Computed values

Crystal, Space group, System, Method, Theoretical widest gap near the Fermi level [eV], Theoretical gap between filled and empty levels [eV], measured
moissanite-6H (SiC), -, "neutral carbon-on-silicon antisite defect (site 3 of 3), simulation box of 48 atoms", HSE, 2.862, 2.862, "undoped SiC (6H, P63mc): band gap 3.0 eV (indirect)"
Ga2AlP2As, "P3m1, trigonal", -, HSE, 2.229, 2.229, -
cadmium zinc telluride (Cd2ZnTe3), "I-4m2, tetragonal", "neutral zinc-on-cadmium antisite defect, simulation box of 30 atoms", GGA-PBEsol, 0.736, 0.736, -
SrSO3, P21/m, "neutral O vacancy (site 1 of 2), 30-atom cell", PBE+D3(BJ), 2.846, 2.846, -
Ge3Si13, "Pm, monoclinic", -, GFN1-xTB (tight binding), 0.413, 0.413, -
α-Si3N4, -, -, LDA, 4.528, 4.528, "optical gap 5.6 eV (powder, diffuse reflectance edge)"
Cd5ZnS3Se3, "P3m1, trigonal", -, PBE+D3(BJ), 0.677, 0.677, -
beta-Ge3N4, P63/m, -, GGA-PBE, 2.127, 2.127, -